Simulation summary

Crystal; Space group; Case; Theory; Remark; Result; experiment
Cu2Ga2STe3; P1; P1 order with 50% unlike pairs; DFT-PBEsol; -; total energy with respect to the C2-ordered phase 0.000 meV atom⁻¹; -
CaIn; Pm-3m; constrained to the CaLi lattice; DFT-HSE06; -; theoretical electronic band gap 0.0 eV; -
CdPb4Te2Se3; Cm; -; DFT-PBEsol; -; E_f -0.4 eV/atom; -
AlCl2Br; C2/m; -; TPSSh; -; theoretical electronic band gap 5.8 eV; -
B2PN; Cmm2; ordering with Pmm2 symmetry, 67% of pairs unlike; B3PW91; doubtful: it includes the strain energy of another functional's geometry; total energy with respect to the Amm2-ordered phase 3.554 meV atom⁻¹; -
FeRh2Ga; P4/mmm; -; SCAN+rVV10; -; net spin moment 1.1 μ_B/atom; -
FePt3Ni2; P-1; C2/m order; DFT (LDA); -; "average DOS within approximately ±0.4 eV of the Fermi level 1.169 states/eV per atom; electron spin polarization in an energy window around E_F -40.06 %; maximum local spin moment 2.924 μ_B"; -
TiCo2Al2; R3m; uniaxially strained by -3% along [0001]; DFT-PBEsol; -; "unit-cell parameter a 2.773 angstrom; unit-cell parameter c 29.08 angstrom; ρ 5.652 g cm⁻³; average nearest-neighbor distance ⟨d_NN⟩ 2.428 angstrom; minimum first-shell distance around Co 2.424 angstrom; largest Co–ligand distance in the first coordination shell 2.773 angstrom"; -
Pt3Ni; P4/mmm; uniaxially strained by +1.6% along [001]; DFT-PBEsol; -; "average DOS within approximately ±0.2 eV of the Fermi level 1.481 states/eV per atom; average v_F 3.274 10⁵ m/s; electron spin polarization in an energy window around E_F -25.56 %; maximum local spin moment 0.820 μ_B; total energy per atom referenced to zero strain 1.729 meV atom⁻¹; σ (uniaxial, tension positive) 2.677 GPa"; -
TiS2; -; two-dimensional structure, constrained to the HfS2 lattice; DFT-HSE06; -; theoretical electronic band gap 1.4 eV; -
Si3O4; Pbam; -; MACE-MPA-0 (machine-learned potential); -; E_f -1.9 eV/atom; -
W5Mo7; P2/m; +2% (001) biaxial strain, out-of-plane dimension fixed; r2SCAN-L; doubtful; average DOS within approximately ±0.4 eV of the Fermi level 0.558 states/eV per atom; -
NbRuFeIn; F-43m; -; HSE12s; -; "theoretical lowest direct bandgap 1.560 eV; modulus of rigidity (Hill average) 126.7 GPa; Hill-averaged Young's modulus 317.6 GPa; second-order elastic constant C11 350.2 GPa; second-order elastic constant C12 147.2 GPa; second-order elastic constant C44 146.8 GPa"; -
MgCd5Se2Te4; P3m1; -; HSEsol; -; theoretical electronic band gap 1.2 eV; -
MgRh2S4; Fd-3m; -; DFT-PBEsol; -; volume per atom 18 Å3/atom; -
Sn2HfF8; C2/m; -; rev-vdW-DF2; -; "unit-cell parameter a 10.22 angstrom; lattice constant b 7.622 angstrom; unit-cell parameter c 5.057 angstrom; ρ 5.034 g cm⁻³; average nearest-neighbor distance ⟨d_NN⟩ 2.069 angstrom; lattice angle β of the conventional cell 108.0 deg"; -
Cr3C2; P4/mbm; +0.5% equibiaxial strain in (110); rSCAN; -; average DOS within approximately ±0.2 eV of the Fermi level 0.881 states/eV per atom; -
MnCo4Al5; P4/mmm; -; DFT-PBEsol; -; "ρ 6.150 g cm⁻³; average nearest-neighbor distance ⟨d_NN⟩ 2.453 angstrom; unit-cell parameter a 2.820 angstrom; unit-cell parameter c 14.45 angstrom; average first-shell bond length around the Al site 2.534 angstrom"; -
cubic Laves phase NbCr2; -; under 4.5 GPa pressure; DFT-r2SCAN; -; volume per atom 13 Å3/atom; NbCr2 (Fd-3m) at ambient pressure: volume 14.13 Å³/atom (diffraction)
AuRhSe2; P63/mmc; -; LC-ωPBE; -; theoretical lowest direct bandgap 6.125 eV; -
ScTe; P63/mmc; -; WC; -; volume per atom 24 Å3/atom; volume 24.71 Å³/atom (293 K, diffraction)
Rb2AgP; Cmcm; -; MS-PBEl; doubtful; hole conductivity effective mass (directional harmonic mean) 2.099 m0; -
MnHg3Se4; P-43m; ferromagnetic order; PBEsol+SOC; -; "maximum local spin moment 4.138 μ_B; highest atom-resolved orbital moment m_L in absolute value 0.012 μ_B"; -
Pb2SnZnTe4; P4/mmm; under 6 GPa pressure; mBEEF; -; theoretical electronic band gap 0.0 eV; -